With a Pourbaix diagram (r2SCAN+rVV10, with tabulated energies of ions and oxides), we obtain for KRhSe2 (R-3m, no. 166) a max. ΔG_pbx (pH 13, −0.7 to 0.7 V) of 0.82 eV/atom. Calculations on Ca3Fe2O5Br2 (I4/mmm, no. 139) with r2SCAN linear response yield a magnon bandwidth from linear-response theory of 143 meV, a paramagnetic Curie temperature θ_p from linear-response theory of -1273 K and a magnon velocity from linear response of 51.7 km s⁻¹. With DFT-PBE, we obtain for γ-zirconium monohydride an average volume per atom of 13.1 A^3/atom. Experimentally, it has a volume of 13.01 Å³/atom (diffraction). With DFT-r2SCAN, we obtain for AgPbIrF6 (P312, no. 149) a magnetic moment per atom of 0.00 μB per atom. Calculations on HfZr2O5Te (Pmmn, no. 59) with r2SCAN+rVV10 yield an average volume per atom of 13.8 A^3/atom. With DFT-r2SCAN, we obtain for WMoRu2 (Pmm2) a crystallographic density D_x of 13.66 g/cc, a cohesive energy (E_coh) of 6.46 eV/atom and a DOS(E_F) of 1.025 per eV per atom. With DFT-r2SCAN, we obtain for BaHf2O5 (I4/mcm, no. 140) an average volume per atom of 13.5 A^3/atom. With r2SCAN+rVV10, we obtain for BaSi2O2N2 (Pbcn, no. 60) a magnetic moment per atom of 0.00 μB per atom. With DFT-r2SCAN, we obtain for CuNbO3 (R3c) a magnetic moment per atom of 0.00 μB per atom. Calculations on CsAgCdP4 (I-4m2) with HSEsol yield a crystallographic density D_x of 4.85 g/cc and a formation energy ΔE_cp relative to the most competing phases of 130 meV atom⁻¹. Calculations on RuMoBr6 (Pmm2, no. 25) with r2SCAN+U+rVV10 yield an E_f of -0.62 eV/atom. With r2SCAN+rVV10, we obtain for wurtzite lithium iodide an average volume per atom of 32.1 A^3/atom. Experiment gives LiI (Fm-3m) a volume of 27.00 Å³/atom (diffraction). With DFT-HSE06, we obtain for zincblende copper(I) chloride (F-43m, no. 216) a calculated smallest direct gap of 2.35 eV, a crystallographic density D_x of 4.07 g/cc and a formation energy ΔE_cp relative to the most competing phases of -101 meV atom⁻¹. In experiments on it, the band gap is 3.3 eV and the density is 4.14 g/cm³ (nantokite, measured specific gravity). With diffusion Monte Carlo on cohesion (with LDA's fixed nodes), we obtain for monoclinic arsenic selenide (P21/c, no. 14) a DMC cohesive energy of 2.81 eV/atom. Experiment gives As2Se3 (phase not stated) a cohesive energy of 2.93 eV per atom (heats of formation). Calculations on elpasolite Na2LiAlH6 (compare: elements) with DFT-PBEsol yield a DFT energy gap at the PBEsol level of 2.48 eV. Calculations on Li5CoO4 (C2) with DFT-r2SCAN yield an average volume per atom of 9.3 A^3/atom. Calculations on WMoSe2S2 (P-6m2, no. 187) with DFT-HSE06 yield a calculated E_gap of 1.26 eV. As measured, WMoSe2S2 (alloy, P63/mmc) has an optical gap of 1.74 eV (nanostructure, UV-Vis absorbance). With DFT-r2SCAN, we obtain for Dy4Te3S4 (C2/m, no. 12) an average volume per atom of 27.7 A^3/atom. With DFT-r2SCAN, we obtain for Na5EuO4 (P-42m, no. 111) an E_f of -1.65 eV/atom. With DFT-HSE06, we obtain for Na2HfF6 (sodium hexafluorohafnate) (P-62m, no. 189) a calculated smallest direct gap of 9.89 eV. With DFT-r2SCAN, we obtain for MnPb8O (C2/m, no. 12) an average volume per atom of 27.4 A^3/atom. Calculations on Mn3PtC (Pm-3m, no. 221) with DFT-r2SCAN yield an E_f of -0.34 eV/atom. Calculations on Tl2InAlTe4 (I-42m, no. 121) with DFT-HSE06 yield a calculated E_gap of 1.09 eV. Calculations on LaIr4Sn12 (Im-3, no. 204) with DFT-r2SCAN yield an average volume per atom of 24.6 A^3/atom.